Simulation summary

## La4Ti3O12 (space group R-3), +2.4% biaxial strain in the (11-20) plane, other dimensions held
r²SCAN+rVV10+SOC results
calculated direct gap E_g,dir: 3.394 eV
observed: La4Ti3O12 (R-3): optical gap = 3.9 eV (at an unstated temperature, from a diffuse-reflectance Tauc plot, on a powder)

## Mn2YBiO6 (space group R3), on the lattice of Mg2YBiO6
r2SCAN meta-GGA results
remark: without LO-TO splitting
highest phonon wavenumber at q = 0 (without LO–TO splitting): 512 cm^-1